Calculated properties

La3CoSn in Pm-3m | PET-OMat-S (machine-learned potential) | atomic volume: 29.8 Å^3/atom
orthorhombic MgTaAu$_{2}$ intermetallic in Pmmm, #47 | MS-B86bl | atomic volume: 17.2 Å^3/atom
rhombohedral NaGeCl$_{3}$ in R3c, #161, +0.75% biaxial strain in the (0001) plane | PBEsol | atomic volume: 27.4 Å^3/atom
rhombohedral BaMgTl$_{2}$Cl$_{6}$ (barium magnesium thallium chloride) in R$\bar{3}$, #148 | r2SCAN | atomic volume: 30.8 Å^3/atom
InPCl6 in P312 | PET-MAD-S 1.6+D3(BJ) (machine-learned potential) | atomic volume: 25.1 Å^3/atom
fluorite-type PtSn2 in Fm-3m | OFR2 | atomic volume: 22.4 Å^3/atom; vs measured: volume = 22.19 Å³/atom (diffraction)
tetragonal FePtP (iron platinum phosphide) in P4/nmm, #129 | PBEsol | atomic volume: 12.5 Å^3/atom
trigonal Hf$_{2}$Ti$_{2}$C (hafnium titanium carbide) in P$\bar{3}$m1, #164 | HSEsol | atomic volume: 16.7 Å^3/atom
Ag2CuAl in Pmmm | TM | atomic volume: 14.9 Å^3/atom
Cd3Hg2Te5 in R3m | r2SCAN | atomic volume: 35.4 Å^3/atom
cubic Ca$_{6}$GeO$_{8}$ in Fm$\bar{3}$m, #225 | PBEsol | atomic volume: 13.7 Å^3/atom
tetragonal LiMgBN$_{2}$ in I$\bar{4}$m2, #119 | SevenNet-0 (machine-learned potential) | atomic volume: 12.9 Å^3/atom
cubic NiIn$_{4}$ intermetallic in Pm$\bar{3}$m, #221 | r2SCAN | atomic volume: 24.4 Å^3/atom
tetragonal CaY$_{2}$Au$_{3}$ intermetallic in P4/mmm, #123 | HSE06 | atomic volume: 23.6 Å^3/atom
LaFeGe3 in I4mm | PET-OMAD-S (machine-learned potential) | atomic volume: 18.2 Å^3/atom; vs measured: volume = 19.01 Å³/atom (295 K, diffraction)
YCo2BSi in I4mm | HSE06 | atomic volume: 12.7 Å^3/atom
tetragonal PbSn$_{4}$SeTe$_{4}$ in I4mm, #107 | optB88-vdW | atomic volume: 34.3 Å^3/atom
MoIr3 in P63/mmc, -0.75% biaxial strain in the (0001) plane | HSE06 | atomic volume: 14.0 Å^3/atom; vs measured: unstrained MoIr3 (P63/mmc): volume = 14.29 Å³/atom (diffraction)
NaCl-type sodium bromide, -2% uniaxial strain along [110] | PBEsol | atomic volume: 25.7 Å^3/atom; vs measured: unstrained NaBr (Fm-3m): volume = 26.65 Å³/atom (305 K, diffraction)
triclinic Na$_{2}$YAgI$_{2}$Br$_{4}$ in P1, #1 | MACE-MPA-0 (machine-learned potential) | atomic volume: 35.4 Å^3/atom
monoclinic Mg$_{2}$ZrO$_{4}$ (magnesium zirconium oxide) in C2/m, #12 | r2SCAN | atomic volume: 12.9 Å^3/atom
rhombohedral KYTe$_{2}$ (potassium yttrium telluride) in R$\bar{3}$m, #166 | r2SCAN-L | atomic volume: 35.3 Å^3/atom
Ga3B2NSb4 in R3m | HSE06 | atomic volume: 20.6 Å^3/atom
tetragonal WPd$_{3}$ intermetallic in I4/mmm, #139, at 5 GPa | EAM (force field) | atomic volume: 15.3 Å^3/atom
LaPtSn2Si in I4mm | PET-OMat-S (machine-learned potential) | atomic volume: 23.3 Å^3/atom
trigonal SrBeSbH in P3m1, #156 | LDA | atomic volume: 17.8 Å^3/atom
orthorhombic MgB$_{2}$C$_{2}$ in Pnnm, #58 | LDA | atomic volume: 9.0 Å^3/atom
cubic ZrMoV$_{4}$ intermetallic in F$\bar{4}$3m, #216 | AM05 | atomic volume: 14.9 Å^3/atom
LuB in P21/m | PET-OMAD-S (machine-learned potential) | atomic volume: 15.7 Å^3/atom
cubic Mg$_{2}$ScAg intermetallic in F$\bar{4}$3m, #216 | rev-vdW-DF2 | atomic volume: 20.3 Å^3/atom
CuHgTlTe3 in Cm | PBEsol | atomic volume: 31.8 Å^3/atom
Sc3NbN4 in Cmmm | SevenNet-0 (machine-learned potential) | atomic volume: 11.2 Å^3/atom